DFT results

Within r²SCAN, fluorite-type Al2Cu (Fm-3m) is found to have a V/N of 15.7 Å³/atom. As measured, Al2Cu (I4/mcm) has a volume of 14.96 Å³/atom (diffraction).
Within GGA-PBEsol, CaCo₄O₈ (R-3m) (-1% uniaxial strain along [0001]) is found to have an average transverse strain of 0.113 %.
Within GGA-PBEsol, Ru₄HfTaSi₄ (P4/mmm) (on the lattice of Ru4HfZrSi4) is found to have an average DOS within approximately ±0.2 eV of the Fermi level of 0.544 states/eV per atom.
Within DFT-LDA, SnSiGe2 (P-4m2) (-2% uniaxial strain along [100]) (remark: without LO-TO splitting) is found to have a highest phonon wavenumber at q = 0 (without LO–TO splitting) of 372 1/cm.
TlNaTiF₆ (F-43m) (on the lattice of KNaTiF6) was studied in GGA-PBE, where its lowest optical-branch frequency at the BZ center (negative for an imaginary mode) equals 57.48 1/cm and its orientationally averaged electronic relative permittivity εr,∞ equals 2.495.
Au3Cd (Pm-3m) was studied in r²SCAN (remark: doubtful), where its mean Fermi speed equals 11.71 10⁵ m/s.
Co2Ni2SiGe3 (Pm) (-0.8% biaxial strain in the (001) plane) was studied in SevenNet-l3i5 (machine-learned potential), where its strain energy Es equals 0.842 meV/atom and its average in-plane stress (σxx + σyy)/2 (tensile > 0) equals -1.316 GPa.
Within DFT-LDA, MgSbF5 (P21/c) (-0.8% biaxial strain in the (010) plane) is found to have a hole effective mass (harmonic mean over directions) of 4.114 m0, a strain energy Es of 0.374 meV/atom and an average in-plane stress (σxx + σyy)/2 (tensile > 0) of -0.571 GPa.
Within RPBE, Pd₃NiGe₄ (Pm) (at 5 GPa) is found to have an average DOS within approximately ±0.2 eV of the Fermi level of 0.298 states/eV per atom.
Mg₂CdSn₅Se₈ (Pm) was studied in r²SCAN, where its effective mass of electrons equals 0.28 m0.
Within GGA-PBE, rock-salt VC (Fm-3m) is found to have a V/N of 9.0 Å³/atom. When it is measured, the volume is 9.14 Å³/atom (diffraction).
Within GGA-PBEsol, Ti₃Zn (Pm-3m) (on the lattice of Ti3Ag) is found to have a density of states at the Fermi energy of 1.069 states/eV per atom and a mean Fermi speed of 1.808 10⁵ m/s.
Within GW (G0W0@PBEsol), HfGeSi₂N₄O₂ (P1) is found to have a calculated band gap Eg of 5.33 eV.
EuNaInHg (P4/nmm) was studied in r²SCAN, where its net magnetic moment μ equals 1.79 μB per atom.
Within r²SCAN, ordered Cs₀.₅Rb₀.₅H (P4/mmm) is found to have a compression modulus of 15 GPa.
Within PET-OMAD-S (machine-learned potential), PbFCl-type ZrOS is found to have a V/N of 13.4 Å³/atom. As measured, ZrOS (P213) has a volume of 15.40 Å³/atom (diffraction).